DFT results

Q: What does DFT-HSE06 give for WCo3Si4 (No. 146)?
A: The calculated band-gap energy is 0.0 eV.

Task: estimate the PBEsol0 result for Pb3SSe2 (No. 164) ((0001) biaxial strain, ε = +0.75%).
Answer: calculated minimum vertical band gap 1.214 eV

Q: What does DFT-r2SCAN give for VMn2 (Fd-3m)?
A: The volume per atom is 12 Å³ per atom.

Q: What does DFT-HSE06 give for calcium carbide (No. 139)?
A: The calculated band-gap energy is 2.4 eV.

Task: estimate the DFT-HSE06 result for ordered PtTe0.5Se0.5 (No. 123) (remark: doubtful: it includes the strain energy of another functional's geometry).
Answer: enthalpy of formation -0.2 eV atom⁻¹

Task: estimate the DFT-PBEsol result for Ba2SrZr2TiO9 (No. 164) (in the unit cell of Ba2SrZr2PbO9) (remark: doubtful).
Answer: harmonic average of the effective mass of holes over crystal directions 1.271 m_0

Task: estimate the DFT-PBEsol result for Pb2CrWO6 (No. 225).
Answer: average DOS within approximately ±0.2 eV of the Fermi level 0.201 states/eV per atom, spin polarization near E_F -93.52 % and highest spin moment of any atom 2.300 μ_B

Task: estimate the DFT-r2SCAN result for SrRh2Si2 (I4/mmm).
Answer: Θ_D (elastic) 417.2 K

Q: What does DFT-PBEsol give for WCo3 (No. 123)?
A: The enthalpy of formation is 0.1 eV atom⁻¹.

Q: What does DFT-r2SCAN give for WC-type molybdenum monocarbide (+3.6% [0001]/[11-20] shear strain)?
A: The average DOS within approximately ±0.2 eV of the Fermi level is 0.200 states/eV per atom, the average Fermi velocity is 5.782 10⁵ m/s, the total energy per atom referenced to zero strain is 11.06 meV per atom and the shear stress τ is 9.484 GPa.

Task: estimate the DFT-r2SCAN result for β-UCdO4 (uniaxial strain ∥ [001]: +2.4%, transverse dimensions constant).
Answer: static k value 16

Q: What does DFT (LDA) give for CuAuInSn2 (No. 156)?
A: The average DOS within approximately ±0.2 eV of the Fermi level is 0.403 states/eV per atom.

Task: estimate the HSE06+D3 result for C6H10Cl4N4Sn (No. 2) (under 1.5 GPa pressure).
Answer: volume per atom 13 Å³ per atom

Task: estimate the DFT-r2SCAN result for PdNi6Ag2In3 (P3m1) (remark: doubtful: it includes the strain energy of another functional's geometry).
Answer: enthalpy of formation 0.1 eV atom⁻¹

Task: estimate the DFT (LDA) result for Cd3Hg2S3Te2 (I-4m2) (+2.4% uniaxial strain along [001]).
Answer: calculated band-gap energy 0.0 eV

Q: What does rVV10 give for tetracyanoethylene (No. 221)?
A: The aggregate shear-wave velocity V_S is 10.05 km/s and the Θ_D (elastic) is 1749 K.

Q: What does Stillinger-Weber (force field) give for CdHg3STe3 (No. 38)?
A: The volume per atom is 31 Å³ per atom.

Task: estimate the DFT-HSE06 result for bismuth oxysulfide (No. 58).
Answer: calculated band-gap energy 1.6 eV

Q: What does optPBE-vdW give for Cu6InSn (P-6m2)?
A: The average DOS within approximately ±0.2 eV of the Fermi level is 0.312 states/eV per atom.

Q: What does DFT (LDA) give for C7H10N2O2 (No. 2) (under 4 GPa pressure)?
A: The calculated band-gap energy is 4.0 eV.

Task: estimate the GFN1-xTB (tight binding) result for HfGeSi4N8 (Pm) (remark: without LO-TO splitting).
Answer: top zone-centre optical mode 992 cm-1

Task: estimate the DFT-r2SCAN result for SrCaPd2Al4Si2 (C2) (-1.2% biaxial strain in the (100) plane).
Answer: volume per atom 19 Å³ per atom

Task: estimate the DFT-HSE06 result for Li8ZrSnO8 (No. 38).
Answer: m_e* 0.67 m_0

Q: What does HSEsol give for Co6NiTa2V2 (No. 156) ((0001) biaxial strain, ε = -3%)?
A: The average DOS within approximately ±0.4 eV of the Fermi level is 0.381 states/eV per atom.

Task: estimate the DFT-r2SCAN result for Rb2TeO2F4 (No. 87).
Answer: reflectance at 589 nm 4.543 %, n(589 nm) 1.542, extinction coefficient κ (λ = 589 nm) 0.000 and n(193 nm) 1.892

Task: estimate the EAM (force field) result for CoAu5 (No. 65) (remark: not the ground state; without LO-TO splitting).
Answer: top zone-centre optical mode 153 cm-1

Q: What does RPA@PBEsol give for Fe4Ga3Si (No. 229) (remark: doubtful: it includes the strain energy of another functional's geometry)?
A: The enthalpy of formation is -0.1 eV atom⁻¹.

Q: What does MS2 give for MnNiTe2O8 (No. 164) (remark: doubtful: it includes the strain energy of another functional's geometry)?
A: The enthalpy of formation is -1.1 eV atom⁻¹.

Task: estimate the r2SCAN+D3(BJ) result for Al6Se5S (No. 156).
Answer: volume per atom 24 Å³ per atom

Q: What does MACE-MPA-0 (machine-learned potential) give for Mn3Co5 (No. 25) (remark: without LO-TO splitting)?
A: The top zone-centre optical mode is 217 cm-1.

Task: estimate the MACE-MPA-0 (machine-learned potential) result for CdHg3MgSe5 (No. 21).
Answer: G_Hill 13.46 GPa, modulus of elasticity (Hill average) 36.20 GPa, Γ-point frequency of the computational cell's topmost phonon branch 256.2 cm-1, ΔE relative to the Imm2 configuration 2.077 meV per atom, Voigt-Reuss-Hill Poisson ratio ν_VRH 0.345 and aggregate compressional wave velocity V_P 3.018 km/s

Q: What does PET-MAD-S 1.6 (machine-learned potential) give for SrSc2S4 (No. 97)?
A: The volume per atom is 26 Å³ per atom.
Experiment gives SrSc2S4 (Pnma) a volume of 21.44 Å³/atom (diffraction).